First-principles data

According to HSE06+D3, LaFCl₂ (R3m) (at 2 GPa) has an electron effective mass m* of 1.03 m0.
At the r2SCAN meta-GGA level, HfGeW₂Si₂ (Amm2) shows an average volume per atom of 15 Å³/atom.
At the mBJ level, Hf2SnSiO8 (Cmm2) shows a computed band gap E_g of 4.8 eV.
At the r2SCAN meta-GGA level, Al₂Ga₃InCo₆ (Cm) shows a DOS within ~0.4 eV of E_F of 0.586 states/eV per atom.
At the GGA-PBEsol level, SrTaNO2 (Pmc21) (+2% uniaxial strain along [010]) (remark: doubtful) shows a m_h* (harmonic average over directions) of 0.653 m0.
According to GGA-PBEsol, ferberite (iron tungstate) has an average volume per atom of 11 Å³/atom. In the lab, FeWO4 (P2/c) shows a volume of 11.13 Å³/atom (diffraction).
According to r2SCAN meta-GGA, Pb₂FeZrO₆ (Fm3̄m) has a density of 8.684 g cm⁻³, a mean nearest-neighbor separation of 2.098 Å, a lattice constant a of 7.952 Å and an average distance from the Zr site to its 6 nearest neighbors of 2.079 Å.
At the r2SCAN meta-GGA level, α-PtTi (+1.5% uniaxial deformation along [010]) shows a lattice constant a of 4.584 Å, a b of 2.805 Å, a lattice parameter c of 4.845 Å, a density of 12.96 g cm⁻³, a mean nearest-neighbor separation of 2.740 Å and a shortest Pt nearest-neighbour distance of 2.740 Å. When PtTi (Pmma) is measured, a = 4.59 Å (powder, X-ray diffraction, on the paper's own axes).
At the HSE06 hybrid DFT level, orthorhombic cesium lead bromide (+2% uniaxial deformation along [001]) shows a computed smallest direct gap of 3.894 eV.
At the GGA-PBEsol level, NaHgSe (C2/m) (+2% uniaxial strain along [001], other dimensions held) shows a m_h* (harmonic average over directions) of 0.507 m0, an E_strained − E_unstrained of 0.429 meV/atom and a uniaxial stress σ (positive in tension) of 0.387 GPa.
At the TASK level, AuHf₄AsO₂ (P6̄m2) shows a DOS within ~0.2 eV of E_F of 0.454 states/eV per atom.
At the PET-OMat-S (machine-learned potential) level, Ba5SrLa2In8 (I4/mmm) (+1% biaxial strain in the (100) plane) shows an average volume per atom of 37 Å³/atom.
At the HSE06 hybrid DFT level, Pt2In (Fm-3m) (at 15 GPa) shows an average volume per atom of 18 Å³/atom.
At the HSE06 hybrid DFT level, Ag₂Ir₂Ca₃SrN₂ (Fmmm) shows a lowest optical phonon frequency at Γ (imaginary shown as negative) of 29.17 1/cm.
At the GW (G0W0@r2SCAN) level, NbTlF₈ (Amm2) shows a threshold energy for strong absorption (10 per micrometer) of 6.213 eV, a R at 589 nm of 5.710 %, an index of refraction n for 589 nm light of 1.628, a k at 589 nm of 0.000, an index of refraction n for 193 nm light of 1.920 and a k at 193 nm of 0.169.
According to r2SCAN meta-GGA, CdCoRhTi (F4̄3m) (remark: doubtful: it includes the strain energy of another functional's geometry) has a formation energy per atom of -0.3 eV atom⁻¹.
According to HSE06@PBE, Zn₃CaO₄ (Cm) has a computed smallest direct gap of 3.033 eV.
According to MS1, Kr (Fm-3m) (at 6 GPa) has an electron effective mass m* of 0.38 m0. In the lab, Kr (solid, Fm-3m) at ambient pressure shows an electron mass of 0.5 m_e (from Wannier series of methyl iodide impurity, impurity absorption spectra).
According to BEEF-vdW, In2CoNiSn2 (R3m) has a DOS within ~0.2 eV of E_F of 0.644 states/eV per atom.
At the MACE-MPA-0 (machine-learned potential) level, Al₄Ag₂PtIr (P4mm) (-1.5% uniaxial deformation along [100]) shows an E_strained − E_unstrained of 1.177 meV/atom and a uniaxial stress σ (positive in tension) of -1.752 GPa.
According to DFT-LDA, CeGa (Pm-3m) (remark: doubtful: it includes the strain energy of another functional's geometry) has an E − E(Cmcm) of -6.49 meV/atom.
According to GGA-PBEsol, SnZn₂As₃ (Cm) (remark: doubtful: it relaxed to a cell whose proportions differ from the given one's by over 8%) has a formation energy per atom of -0.1 eV atom⁻¹.
At the GGA-PBEsol level, LiNa₃O₄ (Amm2) shows a formation energy per atom of -1.1 eV atom⁻¹.
At the SevenNet-l3i5 (machine-learned potential) level, PdPt₂NiSi₄ (Pm) shows a Hill-averaged shear modulus G_H of 38.18 GPa, a VRH Young's modulus of 106.0 GPa, a Voigt-Reuss-Hill Poisson ratio ν_VRH of 0.389, a speed of sound (longitudinal, polycrystalline) of 4.685 km s⁻¹, a polycrystalline shear wave velocity of 1.999 km s⁻¹ and a Debye temperature from elastic constants of 275.9 K.